Computed values

Compound	Space group	System	Functional	Remark	Result	lab value
NbZrW2C4	P2/m	on the lattice of HfZrW2C4	OFR2	-	calculated bandgap 0.00 eV	-
W₂Ru₅Ni	Amm2	biaxially strained by +2% in the (001) plane, cell otherwise fixed	GGA-PBEsol	doubtful: the average over energy may be far from the value at the Fermi level itself, and can even change the other way	density of electronic states g(E) within roughly 0.2 eV on either side of the Fermi level 0.734 states/eV per atom	-
Ba₂IrO₄	I4/mmm	-	HSE	doubtful: the cells may be in different spin or electronic states, so their differences needn't come from the stated change	density of electronic states g(E) within roughly 0.2 eV on either side of the Fermi level 0.394 states/eV per atom; elastic tensor component C11 157.2 GPa; elastic tensor component C12 211.5 GPa	-
AuAg₄	Immm	-	EAM (force field)	without LO-TO splitting	ω_max(Γ) 166 cm⁻¹	-
PbS	I4/mmm	-	vdW-DF3-opt1	-	volume per atom 26.1 Å^3/atom	PbS (Fm-3m): volume 25.98 Å³/atom (200 K, diffraction)
PdNi₆Ag₃Sn₂	P3̄m1	-	r²SCAN	-	density of electronic states g(E) within roughly 0.4 eV on either side of the Fermi level 0.746 states/eV per atom	-
TaNbSi₂	R3̄m	-	PET-MAD-S 1.6 (machine-learned potential)	-	formation energy per atom -0.17 eV atom⁻¹	-
La₆SbBi₅	C2/m	-	MACE-MPA-0 (machine-learned potential)	-	lowest zone-centre optic mode frequency (negative when imaginary) 55.07 cm⁻¹	-
Nb₂TaIrO₈	Imm2	-	PET-OMat-S (machine-learned potential)	-	bulk modulus K 230 GPa	-
α-CdP₂	-	under 1 GPa	HSE	-	calculated lowest direct band-gap energy E_dir 2.486 eV; hole eff. mass (directional harmonic avg.) 0.550 m_0	CdP2 (P43212) at ambient pressure: band gap 2.02 eV (single crystal, 293 K)
LaOs₂Hg₂C	P4/mmm	using the LaOs₂Zn₂C cell parameters	r²SCAN	-	average distance from each atom to its closest neighbor 2.315 Å; ⟨d_NN⟩ (Hg site, 5-fold coordination) 2.577 Å	-
Ti3Nb4N7	R-3m	at 1.5 GPa	r²SCAN	-	volume per atom 10.2 Å^3/atom	-